r2SCAN+rVV10 predicts that trigonal Sr₃CdNb₂O₉ (P3̄m1, trigonal) has a formation energy from the elements of -2.96 eV per atom.
RPBE predicts that Ba2ZrSnSe6 (P4/mmm) (remark: doubtful: it includes the strain energy of another functional's geometry) has a formation energy from the elements of -1.12 eV per atom.
GGA-PBE gives orthorhombic NaSmCo₆Sn₄ (Imm2, orthorhombic) a formation energy from the elements of 0.03 eV per atom.
GGA-PBE predicts that Ga7P4Sb3 (Cm) (Cm order with 33% unlike pairs) has a formation energy from the elements of -0.25 eV per atom.
SevenNet-0 (machine-learned potential) gives monoclinic SnZnO₂ (Cm, monoclinic) (remark: doubtful: it includes the strain energy of another functional's geometry) a formation energy from the elements of -1.23 eV per atom.
SevenNet-l3i5 (machine-learned potential) predicts that MgZnO2 (P3m1) has a formation energy from the elements of -2.04 eV per atom.
PET-OMat-S (machine-learned potential) gives cubic platinum silicide (PtSi) (P2₁3, cubic) a formation energy from the elements of -0.44 eV per atom. As measured, PtSi (Pnma) has a formation enthalpy of -120 kJ/mol, or -0.62 eV/atom (298.15 K).
r2SCAN+D4 gives rhombohedral InSbSeTe₂ (R3m, rhombohedral) (remark: doubtful: it includes the strain energy of another functional's geometry) a formation energy from the elements of -0.32 eV per atom.
PBE+D3(BJ) gives orthorhombic GeSbSe (Pnna, orthorhombic) a formation energy from the elements of -0.09 eV per atom.
LDA gives orthorhombic IrPt₂NiAl₄ (Pmm2, orthorhombic) (remark: doubtful: it includes the strain energy of another functional's geometry) a formation energy from the elements of -0.86 eV per atom.
LDA gives monoclinic WTi₃Si₂Ta₂ (Pm, monoclinic) (remark: doubtful: it includes the strain energy of another functional's geometry) a formation energy from the elements of -0.23 eV per atom.
GGA-PBE predicts that Ca2PbCl6 (P-3m1) has a formation energy from the elements of -1.99 eV per atom.
PET-OMat-S (machine-learned potential) gives rhombohedral ZrAg (R3̄m, rhombohedral) a formation energy from the elements of 0.06 eV per atom.
LDA gives TaWO4 (Cmmm) (remark: doubtful: it includes the strain energy of another functional's geometry) a formation energy from the elements of -2.55 eV per atom.
PET-OMat-S (machine-learned potential) predicts that TaV6N7 (R-3) has a formation energy from the elements of -1.05 eV per atom.
SevenNet-0 (machine-learned potential) predicts that tetragonal SrAu₂S₄ (I4₁/a, tetragonal) has a formation energy from the elements of -0.60 eV per atom.
GGA-PBE predicts that tetragonal Cr₃MnGaSn (P4mm, tetragonal) has a formation energy from the elements of 0.14 eV per atom.
GGA-PBEsol predicts that rhombohedral In₄P₂AsSb (R3m, rhombohedral) has a formation energy from the elements of -0.13 eV per atom.
GGA-PBEsol predicts that K2Sn2CS (P3m1) (remark: doubtful: it includes the strain energy of another functional's geometry) has a formation energy from the elements of 0.11 eV per atom.
TPSS gives monoclinic palladium diphosphide (PdP₂) (C2/c, monoclinic) (remark: doubtful: it includes the strain energy of another functional's geometry) a formation energy from the elements of -0.37 eV per atom.
GGA-PBE gives cubic cesium tin iodide (Pm3̄m, cubic) a formation energy from the elements of -1.07 eV per atom.
revTPSS predicts that WNbSiGe (Pmm2) (remark: doubtful: it includes the strain energy of another functional's geometry) has a formation energy from the elements of -0.19 eV per atom.
PET-MAD-S 1.6 (machine-learned potential) gives YLuP4C4 (P4/m) a formation energy from the elements of 0.23 eV per atom.
LDA gives orthorhombic HfTi₂WO₈ (Imm2, orthorhombic) (remark: doubtful: it includes the strain energy of another functional's geometry) a formation energy from the elements of -3.17 eV per atom.